| compound | space group | system | method | remark | result | experimental value |
|---|---|---|---|---|---|---|
| ZrTiO4 | I-4m2, no. 119 | - | PBEsol | - | direction-averaged optical dielectric constant 5.576; mean long-wavelength refractive index 2.361; extraordinary minus ordinary refractive index -0.152 | ZrTiO4 (Pbcn): refractive index 2.2 (film, at 500 nm) |
| γ-TiCu | - | - | EAM (force field) | - | mean atomic volume 14.9 Å³ per atom | volume 14.22 Å³/atom (diffraction) |
| CdHgZn2Se3S | Pm, no. 6 | - | PBEsol | - | D_calc 6.060 g/cm3; nearest-neighbor distance averaged over all atoms 2.457 Å; a-axis length 7.059 Å; cell parameter along the b axis 4.083 Å; unit cell dimension c 7.172 Å; conventional-cell β 109.1 ° | - |
| GaAl3O6 | R3, no. 146 | V_{Al}[0] center (site 3 of 3), 40-atom cell, chemical potentials of the pure elements | revTPSS | doubtful: it includes the strain energy of another functional's geometry | formation energy 12.29 eV | - |